In the lab, LaAlGe (I41md) shows a band gap of 0 eV (a metal, no gap). According to DFT-r2SCAN, LaAlGe (space group I41md) has a calculated band gap of 0.00 eV.

At the HSEsol level, PbGeSe2 (space group P4mm) shows a calculated band gap of 0.47 eV.

According to DFT-PBEsol, ScAl2BN4 (space group P3m1) has a calculated band gap of 2.31 eV.

According to DFT-PBE, LaCoAl4 (space group Pmma) has a calculated band gap of 0.00 eV.

According to DFT-r2SCAN, RuAl2Co (space group Fm-3m) (at 15 GPa) has a calculated band gap of 0.00 eV.

According to DFT (LDA), Na6GeS (space group P-6m2) (4 GPa) has a calculated band gap of 0.00 eV.

According to HSE06@PBE, Ba2SI2 (space group Ibam) (+1.5% uniaxial deformation along [010]) has a calculated band gap of 3.63 eV.

Measurements on Si0.5Ge0.5 (alloy, amorphous) find an optical gap of 1.45 eV (film, hydrogenated a-Si,Ge:H, about 50 at.% Ge, glow discharge, Tauc plot). According to DFT-PBE, wurtzite SiGe (space group P63mc) has a calculated band gap of 0.45 eV.

According to DFT-PBE, a 2D sheet of ScCl3 (at the lattice parameters of FeCl3) has a calculated band gap of 3.67 eV.

According to SCAN, ordered Sn0.4Si0.6 (space group Cm) (-1% equibiaxial strain in (001)) (remark: doubtful: the gap is so narrow that the bands may be crossed or inverted) has a calculated band gap of 0.06 eV.

At the PBE0@PBE level, CuAu-ordered AlGaN2 (space group P-4m2) shows a calculated band gap of 4.82 eV.

At the r²SCAN+rVV10 level, TiMoTe2Se2 (space group P-6m2) shows a calculated band gap of 0.00 eV.

According to DFT-PBE, MgAl2CGe (space group P3m1) (at 1.5 GPa) has a calculated band gap of 0.00 eV.

At the HSE06@PBE level, Mo4STe7 (space group Pm) shows a calculated band gap of 0.96 eV.

At the DFT (LDA) level, ZrSnSe4 (space group C2/m) (-1% uniaxial deformation along [001]) shows a calculated band gap of 0.00 eV.

According to DFT-r2SCAN, Al5InAs6 (space group Cm) has a calculated band gap of 1.79 eV.

As measured, Ta2O5 (phase not stated) has a band gap of 3.9 eV. According to DFT-PBEsol, Ta2O5 (space group Cmmm) has a calculated band gap of 2.16 eV.

In experiments on SiC (6-layer polytype, P63mc), the band gap is 3.02 eV (an indirect gap, less the exciton's binding energy, at 4.2 K, by photoluminescence). According to r²SCAN+rVV10, SiC (space group P-6m2) has a calculated band gap of 2.08 eV.

At the HSE06@PBE level, a 2D sheet of AlCl3 (biaxial strain ε∥ = +3%) shows a calculated band gap of 6.67 eV.

At the LAK level, In5N2As3 (space group C2) shows a calculated band gap of 0.00 eV.

At the DFT-PBEsol level, TiIrSi2 (space group P21/m) shows a calculated band gap of 0.00 eV.

According to HSE06@PBE, vaterite CaCO3 (Ama2 model) (+2% equibiaxial strain in (001)) has a calculated band gap of 6.70 eV.

At the DFT-PBE level, RuAgO3 (space group Fd-3m) shows a calculated band gap of 0.00 eV.

At the DFT-r2SCAN level, ordered SnS0.875Se0.125 (space group P2/m) (at the lattice parameters of Pb8S7Se) shows a calculated band gap of 0.00 eV.

Experiment gives unstrained RuP2 (Pnnm) an optical gap of 0.8 eV (298 K). According to DFT-r2SCAN, marcasite-type RuP2 (space group Pnnm) (+3% equibiaxial strain in (100)) has a calculated band gap of 0.56 eV.

According to rSCAN, AlBN2 (space group R3m) has a calculated band gap of 3.79 eV.

At the r²SCANh level, ordered InAs0.75Sb0.25 (space group Fmm2) shows a calculated band gap of 0.49 eV.

According to DFT-r2SCAN, Sn2GeN4 (space group P21/m) has a calculated band gap of 0.98 eV.

At the DFT (LDA) level, Fe2SbTe (space group P-6m2) (+1.6% uniaxial deformation along [0001]) shows a calculated band gap of 0.00 eV.

According to DFT-HSE06, PbMgSSe (space group Pmm2) has a calculated band gap of 1.26 eV.

Experiment gives CdSnO3 (Pnma) a band gap of 3.0 eV (powder). According to PBE0@PBE, CdSnO3 (space group R32) has a calculated band gap of 2.63 eV.

Measurements on Al0.5Ga1.5O3 (alloy, monoclinic beta, C2/m) find a band gap of 5.15 eV (film, XPS energy loss onset). According to DFT (LDA), ordered Al0.5Ga1.5O3 (space group R3) (+1.5% equibiaxial strain in (0001)) has a calculated band gap of 3.17 eV.